Compound, Space group, System, Theory, Remark, Result, measured
In₂AgAu₃Sn₃, "P3m1, trigonal", "[112̄0], [0001] shear strain component = +4.5%", DFT-PBEsol, doubtful, density of states within about 0.2 eV of the Fermi level 0.308 states/eV per atom, -
SrCl₂, "R3̄m, rhombohedral", -, HSE06+D3, -, bulk modulus 16 GPa, SrCl2 (Fm-3m): bulk modulus = 36.2 GPa
Ni₃Co₃Ga₂, "Pmmm, orthorhombic", +3.6% (001) biaxial strain, DFT-HSE06, doubtful: it relaxed to a cell whose proportions differ from the given one's by over 8%, theoretical band gap 0.00 eV, -
stannite Cu₂HgGeS₄, -, -1% (100) biaxial strain, DFT-HSE06, -, volume 20.0 Å³/atom, unstrained Cu2HgGeS4 (I-42m): volume = 19.84 Å³/atom (diffraction)
scheelite-type BaWO4, I41/a, +2.25% shear strain between [001] and [110], r²SCANh, -, theoretical band gap 6.10 eV, -
Mn2PdAl3, P4/mmm, spins alternating (100) planes, DFT-PBEsol, -, volume 13.0 Å³/atom, -
2H delafossite CuCrO₂, -, "biaxially strained by +1.5% in the (0001) plane, cell otherwise fixed", DFT-PBEsol, -, magnetic moment 0.75 μB/atom, -
Ti₂BiAs, "R3̄m, rhombohedral", lattice parameters set to Zr₂BiAs values, PET-MAD-S 1.6 (machine-learned potential), -, elastic constant C44 14.88 GPa; Poisson's ratio (Hill average) 0.325; longitudinal speed of sound in a polycrystal 3.387 km/s; transverse speed of sound in a polycrystal 1.726 km/s; elastic Debye temperature 201.7 K, -
Rb₂VBr₅, "I4mm, tetragonal", under uniaxial strain of -0.8% in the [001] direction, DFT-r2SCAN, -, "spin polarisation near the Fermi level 100 %; largest spin moment on one atom 1.968 μB; energy relative to the unstrained cell 0.079 meV/atom; uniaxial stress, positive in tension -0.072 GPa", -
WAlO₄, "Cmmm, orthorhombic", under uniaxial strain of +0.75% in the [010] direction, DFT-HSE06, -, "density of states within about 0.2 eV of the Fermi level 0.056 states/eV per atom; energy relative to the unstrained cell 0.647 meV/atom; uniaxial stress, positive in tension 2.820 GPa", -
UIr₃, "Pm3̄m, cubic", -, DFT-HSE06, -, bulk modulus 314 GPa, -
Pt₈Al, "I4/mmm, tetragonal", under uniaxial strain of -2% in the [001] direction, OFR2, -, "density of states within about 0.2 eV of the Fermi level 0.896 states/eV per atom; energy relative to the unstrained cell 2.520 meV/atom; uniaxial stress, positive in tension -2.644 GPa", -